Calculated properties

NbO6Rb2Ta in Fm-3m, no. 225, using the K2TaNbO6 cell parameters
functional: DFT (PBEsol)
lowest q = 0 optical phonon frequency ν_opt (minus sign if imaginary): -92.20 1/cm
average high-frequency dielectric constant: 6.222
long-wavelength refractive index n∞ averaged over polarisation directions: 2.494
ne − no: 0.000

Mn5Tl3O14 in P31m
functional: PBE+U
magnetic moment: 0.5 Bohr magnetons per atom

Ti2Ta2NbCo5 in P4/mmm
functional: DFT (PBE)
theoretical bandgap: 0.0 eV

AuI4Sc in C2/m, no. 12, at 3 GPa
functional: PBE+D3(BJ)
unit-cell parameter a: 13.02 angstrom
b-axis lattice constant: 4.041 angstrom
unit-cell parameter c: 7.084 angstrom
mass density: 6.761 g/cm³
mean nearest-neighbor separation: 2.865 angstrom

NbSiC2 in P3m1, -0.8% biaxial strain in the (0001) plane
functional: DFT (PBE)
unit-cell parameter a: 3.196 angstrom
unit-cell parameter c: 16.62 angstrom
mass density: 4.914 g/cm³
mean nearest-neighbor separation: 1.963 angstrom
min. C–1NN distance: 1.901 angstrom
longest C bond length in the first coordination shell: 2.166 angstrom

SnO in Pmn21
functional: rev-vdW-DF2
formation energy per atom: -1.4 eV per atom
experiment: SnO (P4/nmm): formation enthalpy -68.4 kcal/mol, or -1.48 eV/atom (single crystal, 298 K)

PtPdSi in Pm
functional: DFT (PBEsol)
cell volume per atom: 14 Å3/atom

I6K5Rb in C2/m, no. 12
functional: DFT (PBEsol)
lowest q = 0 optical phonon frequency ν_opt (minus sign if imaginary): 38.93 1/cm

niobium dioxide in I41/amd, no. 141
functional: r2SCAN meta-GGA
unit-cell parameter a: 4.014 angstrom
unit-cell parameter c: 8.802 angstrom
mass density: 5.851 g/cm³
mean nearest-neighbor separation: 2.007 angstrom
min. O–1NN distance: 2.007 angstrom
longest O bond length in the first coordination shell: 2.151 angstrom
experiment: NbO2 (I41/a): density 5980 kg/m³

wurtzite cadmium telluride
functional: Stillinger-Weber (force field)
C44: 18.19 GPa
isotropic Poisson ratio (VRH): 0.297
longitudinal sound velocity vl (polycrystalline): 3.435 km/s
vt (polycrystal): 1.844 km/s
elastic Debye temperature θD: 189.3 K
experiment: CdTe (F-43m): Poisson's ratio 0.4; CdTe (cubic, F-43m): Debye temperature 162 K (300 K); CdTe (zincblende, F-43m): longitudinal speed of sound 3.35 km/s, transverse speed of sound 1.7 km/s (300 K)

scandium aluminate in I4/mcm, no. 140, at 6 GPa
functional: DFT (PBE)
theoretical bandgap: 2.7 eV

C5Ge3Si8 in Pm, no. 6, at 20 GPa
functional: r2SCAN meta-GGA
cell volume per atom: 12 Å3/atom

P, sheet, -0.8% uniaxial strain along a shortest lattice vector
functional: DFT (PBEsol)
EA: 4.3 eV

AlC2LuMg in P-4m2, no. 115, using the LuCdAlC2 cell parameters
functional: DFT (PBE)
hole eff. mass (directional harmonic avg.): 0.755 m₀

ScAlN2 in R-3m
functional: DFT-LDA
theoretical Eg (direct): 2.456 eV

zinc-blende ZnS
functional: SevenNet-l3i5 (machine-learned potential)
Voigt–Reuss–Hill shear modulus: 29.79 GPa
Young's modulus (Voigt–Reuss–Hill average): 78.26 GPa
C11: 93.61 GPa
C12: 57.97 GPa
C44: 42.05 GPa
experiment: shear modulus 33 GPa (cubic, polycrystal, 293 K), Young's modulus 75 GPa (zincblende), C11 98.1 GPa (zinc blende), C12 62.7 GPa (zinc blende), C44 46.1 GPa (at room temperature, on a single crystal)

O9Pb3Ti2Zr in P4/mmm, no. 123
functional: DFT (PBEsol)
formation energy per atom: -2.4 eV per atom

rock-salt lanthanum monoselenide
functional: DFT (PBE)
cell volume per atom: 28 Å3/atom
experiment: volume 27.60 Å³/atom (diffraction)

AsNaZn in P4/nmm, no. 129, under biaxial strain of +1.5% in the (001) plane
functional: DFT (PBEsol)
remark: without LO-TO splitting
highest phonon wavenumber at q = 0 (without LO–TO splitting): 226 1/cm

L12 FeNi3 in Pm-3m, no. 221, +2.4% biaxial strain parallel to (110), zero out-of-plane strain
functional: EAM (force field)
total energy per atom referenced to zero strain: 22.40 meV per atom
mean in-plane stress (negative in compression): 12.60 GPa

WMoS2Se2 in P-3m1, -0.5% uniaxial strain along [1-100]
functional: GFN1-xTB (tight binding)
remark: doubtful: it relaxed to a cell whose proportions differ from the given one's by over 8%
hole eff. mass (directional harmonic avg.): 0.947 m₀
total energy per atom referenced to zero strain: 0.227 meV per atom
stress along the uniaxial loading direction (positive for tension): -0.800 GPa

39R-silicon carbide
functional: CHGNet 0.3.0 (machine-learned potential)
cell volume per atom: 10 Å3/atom
experiment: SiC (P3m1): volume 10.33 Å³/atom (diffraction)

silver bifluoride in R-3m, no. 166
functional: HSE06@PBE
theoretical bandgap: 3.5 eV

praseodymium nitride in Fm-3m, no. 225, under biaxial strain of -0.5% in the (001) plane
functional: DFT (PBEsol)
magnetic moment: 0.9 Bohr magnetons per atom